Simulation summary

Formula, Symmetry, Case, Method, Volume [Å³ per atom], experiment
β-AgI, P63mc, -, DFT-PBEsol, 33.5, volume 34.03 Å³/atom (diffraction)
Mo4Se5Te3, Pm, -1.5% biaxial strain parallel to (001), SevenNet-0+D3(BJ) (machine-learned potential), 21.6, -
PdInSn2, P-3m1, -2.4% biaxial strain parallel to (10-10), DFT-PBEsol, 23.1, -
Ag3YBr6, Fm-3m, -, MACE-MPA-0 (machine-learned potential), 33.9, -
InGa3Al2N6, R3, -3% biaxial strain in the (0001) plane, DFT-PBEsol, 11.1, -
CoGa2O4, Fd-3m, +2% uniaxial strain along [110], SevenNet-0+D3(BJ) (machine-learned potential), 10.7, -
TiF, P42/mmc, at 10 GPa, DFT (LDA), 12.0, -
MoWO5, Amm2, -, PET-OMat-S (machine-learned potential), 14.1, -
MoSiC2, P3m1, -, DFT-r2SCAN, 11.5, -
Cd2ZnSTe2, Imm2, +2% biaxial strain parallel to (001), Stillinger-Weber (force field), 29.3, -
La3YO6, P3m1, -3% [1-100] uniaxial strain, DFT-PBE, 16.0, -
WMoAl10, P312, -, EAM (force field), 17.0, -